Calculated properties

Formula; Symmetry; Case; Theory; Remark; Result; observed
Cu3Mo2Cl9; Cm; -; r2SCAN+rVV10; -; magnetization M 0.00 μB/atom; -
monoclinic Na2LiBO3; P21/m; -; r²SCAN; -; E_f -2.20 eV per atom; -
tetragonal CaRu2Si2; I4/mmm; -; GGA-PBE; -; calculated bandgap energy 0.00 eV; -
orthorhombic KSnF3 (potassium trifluorostannate(II)); Pnma; ISPIN = 1; r²SCAN; -; "ρ 3.81 g/cc; cohesive energy 3.90 eV per atom"; -
Ca3Mn4Sc2O11; Cm; element: Mn; PBEsol+U+V; -; "average linear-response Hubbard U 6.37 eV; linear-response inter-site V averaged over the ligands 0.77 eV; d character of the VBM (PBEsol+U+V) 31 %"; -
alpha-lithium metaborate; -; -; PBEsol, harmonic; -; "lowest Γ-point optical phonon frequency (PBEsol, negative if imaginary) 95 cm-1; GGA-PBEsol frequency of the top Gamma-point phonon excluding the LO shift 1467 cm-1; min ωph(q) over cell-doubling q (PBEsol, < 0 if imaginary) 43 cm-1; PBEsol frequency of the most unstable phonon mode (negative, or 0 if no mode is unstable) 0 cm-1; highest phonon frequency calculated with PBEsol 1566 cm-1; ⟨ωph⟩ from PBEsol 583 cm-1"; -
tetragonal Sr2HoNbO6; I4/m; -; HSE06; 4f levels left out; calculated bandgap energy 5.00 eV; -
tetragonal Zr2Nb3Si4; P41212; -; r²SCAN; -; E_f -0.92 eV per atom; -
orthorhombic Ta5ReSe3; Pmmn; -; r2SCAN+rVV10; -; magnetization M 0.00 μB/atom; -
tetragonal Ba2AuUO6; I4/m; -; r²SCAN; -; "maximum on-site magnetic moment 0.42 Bohr magnetons; μ0M 0.00 T; FM stabilisation energy against the most favourable competing order -18 meV per magnetic atom"; -
triclinic Mn2ZrW2I14; P1; -; r²SCAN; -; calculated smallest direct band-gap energy Eg,dir 0.93 eV; -
orthorhombic Na2O2 (sodium peroxide); Immm; -; r2SCAN+rVV10; -; E_f -1.22 eV per atom; Na2O2 (P-62m): formation enthalpy -1.307 eV/atom (298 K)
RaMgAcTaO6; P42/mmc; start: r²SCAN; GW (G₀W₀@r2SCAN); -; calculated bandgap energy 5.78 eV; -
orthorhombic CsBeF3; Pnma; -; HSE06; -; "calculated smallest direct band-gap energy Eg,dir 8.73 eV; ρ 3.45 g/cc; energy relative to competing phases -11 meV per atom"; -
trigonal Eu2Bi2Te2S3; P-3m1; -; r2SCAN+rVV10; the magnetic order is undecided; magnetization M 1.55 μB/atom; -
hexagonal KSnSb; P63mc; -; r2SCAN+rVV10; -; cell volume per atom 36.3 A^3/atom; volume 35.89 Å³/atom (diffraction)
Li3U4O12; P312; -; r²SCAN; the magnetic order is undecided; "maximum on-site magnetic moment 0.92 Bohr magnetons; μ0M 0.05 T; FM stabilisation energy against the most favourable competing order -5 meV per magnetic atom"; -
rhombohedral LiTa2NSe2; R-3m; -; r²SCAN; -; "ρ 10.10 g/cc; energy relative to competing phases 257 meV per atom; cohesive energy 5.52 eV per atom; density of states at the Fermi level 0.02 per eV per atom"; -
TlNi3AlO8; R-3m; -; r²SCAN; -; cell volume per atom 14.0 A^3/atom; -
monoclinic MgVO3; Cc; -; r2SCAN+U; -; magnetization M 0.20 μB/atom; -
tetragonal Ra7SrO8; P4/mmm; -; r²SCAN; -; clamped-ion dielectric permittivity ε(∞) 3.93; -
rhombohedral V2AlB6; R-3m; ISPIN = 1; r²SCAN; -; E_f -0.52 eV per atom; -
orthorhombic Sr3CuFe2O8; Pmmm; -; r²SCAN; -; magnetization M 0.00 μB/atom; -
orthorhombic chromium vanadate; Cmcm; -; DFT (HSE06); -; HSE06 generalized Kohn–Sham gap underlying the G₀W₀ calculation 3.79 eV; -
LiMn(CO3)2; P-1; -; r2SCAN+U; -; "ρ 3.25 g/cc; energy relative to competing phases -18 meV per atom"; -
Tl2TiCl6; Fm-3m; -; r2SCAN+rVV10; -; magnetization M 0.00 μB/atom; -
orthorhombic SrCr2UO6; Pmn21; -; r²SCAN; -; "ρ 7.58 g/cc; energy relative to competing phases 26 meV per atom; cohesive energy 6.08 eV per atom"; -
monoclinic Tl3TmTe6; C2/m; -; HSE06; 4f levels left out; calculated bandgap energy 0.00 eV; -
LiErS2; R-3m; -; r²SCAN; -; cell volume per atom 19.9 A^3/atom; -
orthorhombic KCoMn2O6; Cmcm; -; r2SCAN+U; the magnetic order is undecided; magnetization M 0.60 μB/atom; -
tetragonal KRh4Zn2P2; P4/mmm; compare: mixture; RPBE against the same mixture; -; RPBE energy relative to the mixture of competing phases 28 meV per atom; -
monoclinic AuPO3; Cc; -; HSE06; -; E_f -1.49 eV per atom; -